Computed values

Ni4Co4Ga3O16 (P-4m2)
functional: r2SCAN
formation energy: -1.44 eV per atom

A15 Zr3Sn (210)
functional: r2SCAN
work function: 3.81 eV

Hf2Pb (P63/mmc, #194)
functional: r2SCAN
bulk modulus: 112 GPa

NaMgAlH6 (P321, #150)
functional: r2SCAN
shear modulus: 28 GPa
Young's modulus: 69 GPa

HgIn2SnS6 (001) (I41/amd, #141)
functional: r2SCAN
surface energy: 0.27 J/m²

Na2WO4 (110) (Fd-3m, #227)
functional: r2SCAN
surface energy: 0.66 J/m²

RbZnAlF6 (Pnma, #62)
functional: r2SCAN
electronic permittivity by r2SCAN: 2.09

InTaSe2 (0001) (P-6m2, #187)
functional: r2SCAN
remark: on the In side of (0001), next to In
barrier to splitting adsorbed CO2 in r2SCAN: 1.30 eV
barrier to splitting gaseous CO2 in r2SCAN: 1.25 eV
transition-state energy for splitting CO2 in r2SCAN: 1.25 eV

Ta4CN3H3 (P-6m2, #187)
functional: r2SCAN
volume: 8.7 Å³ per atom

Nb7MoN12 (Pm), neutral N vacancy
functional: r2SCAN
change of the net moment by a vacancy: 0.00 μB

LiIrAl2 (Fm-3m)
functional: r2SCAN
volume: 13.5 Å³ per atom
observed: volume = 13.54 Å³/atom (diffraction)

Cd15SnTe16 (I-43m)
functional: r2SCAN+rVV10
volume: 35.2 Å³ per atom

BaNb2WO6 (P-62m, #189)
functional: G0W0 with spin-orbit coupling
calculated band gap: 2.34 eV

melilite Sr2CoSi2O7
functional: HSE06
calculated least direct gap: 4.58 eV
density: 3.99 g/cm³
energy above competing phases: -16 meV/atom

PbAu8In7Se16 (P-4, #81)
functional: r2SCAN
bulk modulus: 22 GPa

Y2GaHf3N3 (023) (Cmcm, #63)
functional: r2SCAN
surface energy: 1.96 J/m²

PrNi5 (10-10) (P6/mmm, #191)
functional: learned potential, on a structure that it relaxed and DFT didn't
adsorption energy of C by a learned potential, on a structure that it relaxed and DFT didn't: 1.43 eV
adsorption energy of O by a learned potential, on a structure that it relaxed and DFT didn't: -1.90 eV
adsorption energy of C less that of O by a learned potential, on a structure that it relaxed and DFT didn't: 3.33 eV

ordered Cd0.8Zn0.2O (Cmc21, #36), F atom occupying an O lattice site (FO)
functional: a hydrogen-like model (on r2SCAN+rVV10's band mass)
remark: a hydrogen-like estimate
dopant donor level below the conduction-band bottom: 0.01 eV
defect's deepest level, from the nearer band edge: 0.01 eV

MoPt2-type VPt2 (015)
functional: r2SCAN
work function: 4.93 eV

Ni13Pd4PtIn6N4 (Pmm2, #25)
functional: r2SCAN
shear modulus: 64 GPa
Young's modulus: 173 GPa

MnIn23As7TeSe24 (010) (Cm, #8)
functional: r2SCAN+rVV10
remark: perhaps lowered by a distortion
surface energy: 0.57 J/m²

GeNb2Te4 (C2/m, #12)
functional: HSE06
calculated band gap: 0.00 eV

ZrNb3N5 (Cm, #8)
functional: r2SCAN
net magnetic moment: 0.00 μB per atom

thortveitite-type In2Ge2O7 (132) (C2/m, #12)
functional: r2SCAN
surface energy: 1.18 J/m²

Ta2HgC (P63/mmc, #194)
functional: r2SCAN+rVV10
density: 15.65 g/cm³
energy above competing phases: 108 meV/atom
cohesive energy: 6.71 eV/atom
states at Fermi level: 0.30 per eV per atom

Sr3LaAsTe2Se (R3m, #160)
functional: r2SCAN+rVV10
density: 5.05 g/cm³
energy above competing phases: 49 meV/atom
cohesive energy: 4.63 eV/atom

C2SF6 (P21/m)
functional: r2SCAN+rVV10
formation energy: -1.15 eV per atom

ZnAl2SnN4 (I-4, #82), H interstitial defect (H_i)
functional: r2SCAN
remark: may include the filling of a band
binding energy of one added H atom: -1.92 eV

GeS2 (Ibam), Ga on Ge's site
functional: the study of a defect (r2SCAN+rVV10, against HSE06's band edges, with one trapped carrier's self-interaction removed)
defect's formation energy in mid-gap, under the growth that favours it: 0.89 eV

CuBe3AlO5 (R3m)
functional: r2SCAN
density: 4.11 g/cm³
energy above competing phases: 7 meV/atom
cohesive energy: 6.00 eV/atom

PbBi3Ge5O14(AsO4) (P1, #1)
functional: r2SCANh
net magnetic moment: 0.00 μB per atom

FeSiO3 (P21/c)
functional: r2SCAN
largest atomic moment: 3.47 μB
magnetisation: 0.00 T
lead of parallel spins over the best other order: -2 meV per magnetic atom